DFT results

PBEsol predicts that HfZr2TiO8 (Cmm2) has an average volume per atom of 12.0 Å³/atom.

r2SCAN predicts that Pt2Pd2GeSi3 (Pm) (under uniaxial strain of -1.2% in the [100] direction) has an average volume per atom of 15.2 Å³/atom.

TPSS predicts that cubic K2PtI6 has an average volume per atom of 41.4 Å³/atom. Measurements on K2PtI6 (P4/mnc) find a volume of 37.90 Å³/atom (diffraction).

PBEsol predicts that Cd3Zn5S8 (P3m1) (under uniaxial strain of +2% in the [1-100] direction) has an average volume per atom of 21.4 Å³/atom.